First-principles data

* NaH2As3O9 (P-1): DFT-PBEsol volume 11.7 Å³ per atom [experiment: volume 11.56 Å³/atom (diffraction)]
* In4Ga3AlN8 (Pm, No. 6), +1% biaxial strain in the (001) plane: DFT-PBE volume 13.8 Å³ per atom
* Y4Se3 (R-3m, No. 166): DFT-r2SCAN volume 25.9 Å³ per atom
* face-centered cubic Co, +0.75% uniaxial strain along [111]: MACE-MPA-0 (machine-learned potential) volume 10.9 Å³ per atom [experiment: unstrained Co (Fm-3m): volume 11.13 Å³/atom (291 K, diffraction)]
* ZnSnO2 (P4/nmm, No. 129): rev-vdW-DF2 volume 17.1 Å³ per atom
* BiSb (Fm-3m): DFT-PBEsol volume 31.2 Å³ per atom
* double perovskite MgPb2TeO6 (Fm-3m, No. 225), +1.5% biaxial strain in the (001) plane: PET-OMAD-S (machine-learned potential) volume 13.2 Å³ per atom [experiment: unstrained MgPb2TeO6 (Fm-3m): volume 12.79 Å³/atom (diffraction)]
* ordered In0.5Al0.5Sb (P3m1, No. 156): DFT-PBEsol volume 31.7 Å³ per atom
* ordered Ge0.5Sn0.5 (Fm-3m, No. 225): DFT-r2SCAN volume 23.6 Å³ per atom
* RuCoAgAl (F-43m, No. 216): DFT-r2SCAN volume 14.0 Å³ per atom
* Ba2RuTaO6 (P4/mmm, No. 123), +3% biaxial strain in the (001) plane: DFT-PBEsol volume 13.8 Å³ per atom
* Nb4VC2N3 (P-6m2), -2.25% uniaxial strain along [11-20]: DFT-PBEsol volume 10.3 Å³ per atom
* InBNP (P-6m2, No. 187): DFT (LDA) volume 16.5 Å³ per atom
* LaAgZn (P-6m2): vdW-DF volume 25.3 Å³ per atom
* GaAlNSb (P3m1, No. 156): WC volume 18.0 Å³ per atom
* NaCaIn3P4 (P-43m, No. 215): MACE-MPA-0+D3(BJ) (machine-learned potential) volume 26.2 Å³ per atom
* K2CdF2Cl2 (I4/mmm): DFT-PBEsol volume 25.5 Å³ per atom
* Zr3HfO8 (P-43m): DFT-r2SCAN volume 11.1 Å³ per atom
* CoPt2Ni (Pmmm, No. 47), -1.5% biaxial strain in the (001) plane: SevenNet-l3i5 (machine-learned potential) volume 13.2 Å³ per atom
* WNb6 (Fmmm, No. 69), +1.2% uniaxial strain along [100]: DFT-PBEsol volume 17.2 Å³ per atom
* rock-salt HfN (Fm-3m): DFT (LDA) volume 11.1 Å³ per atom [experiment: volume 11.53 Å³/atom (diffraction)]
* Sr3GdMn4O12 (Pm, No. 6): PBE+U volume 11.7 Å³ per atom
* HfZrCN (R3m, No. 160), +1% biaxial strain in the (0001) plane: PET-OMAD-S (machine-learned potential) volume 12.2 Å³ per atom
* Cd6S2Se3Te (P31m, No. 157), +2.4% uniaxial strain along [0001]: Stillinger-Weber (force field) volume 28.0 Å³ per atom